| formula | space group | case | functional | remark | result | lab value |
|---|---|---|---|---|---|---|
| VNiGa | I4mm | - | HSE06 | - | N(E) within ~0.4 eV of EF 0.486 states/eV per atom | - |
| orthorhombic Cu₂GeSe₃ | Imm2 | Pd dopant on a Cu site, 1 of 10 replaced | r²SCAN+rVV10 | - | N(E) within ~0.4 eV of EF 0.259 states/eV per atom | - |
| RbSb(0 1 0) | P2₁/c | t_film = 7.2 Å | PBEsol | - | valence band maximum below the vacuum level 2.92 eV | - |
| La₄Ge₃ | I4̄3d | neutral native Ge interstitial, supercell of 28 atoms | r2SCAN | - | largest displacement of a host atom 0.627 Å | - |
| Ga2Te5 | C2/m | neutral Te-on-Ga antisite, 35-atom cell | HSE06+D3(BJ) | - | theoretical widest band gap in the vicinity of the Fermi level 0.790 eV; theoretical highest occupied to lowest unoccupied eigenvalue gap 0.000 eV | Ga2Te5 (I4/m): smallest direct gap 1.36 eV (film, optical absorption corrected for scattering) |
| In2AlAs3 | P63mc | (10-10) surface, 3.6 Å film | HSE06 | - | surface energy per unit area 0.43 J/m2 | - |
| Rh2O3(II)-type Fe2O3 | Pbcn | Zn substituting for Fe, 1 in 16 | BEEF-vdW | doubtful: the moment doesn't fit the electron count, so bands are partly filled on this k-mesh | M_tot per cell 56.72 μ_B; largest on-site spin moment 3.850 μ_B | - |
| SrCuMnTe₃(0 1 0) | P2₁/m | t_film = 6.2 Å | r²SCAN+rVV10 | - | N(E) within ~0.2 eV of EF 0.234 states/eV per atom; spin polarization near the Fermi level 94.27 %; largest on-site spin moment 4.337 μ_B | - |
| ZrTi₃N₂ | Amm2 | neutral Ti-on-Zr antisite, 24-atom host supercell, chemical potentials taken from the elemental phases | r2SCAN | - | defect formation enthalpy ΔHf -0.14 eV | - |
| HfTiNi2Si2 | Pmn21 | (100) surface, 5.5 Å film | PBEsol | - | surface energy per unit area 2.72 J/m2 | - |
| TaPd₂(0 1 0) | Immm | t_film = 5.8 Å | HISS | - | theoretical band gap 0.00 eV | - |
| Cs₅CuSb₂ | R3̄m | neutral vacant Sb site, supercell of 32 atoms | HSE06 | - | theoretical widest band gap in the vicinity of the Fermi level 0.493 eV; M_tot per cell 1 μ_B; largest on-site spin moment 0.058 μ_B | - |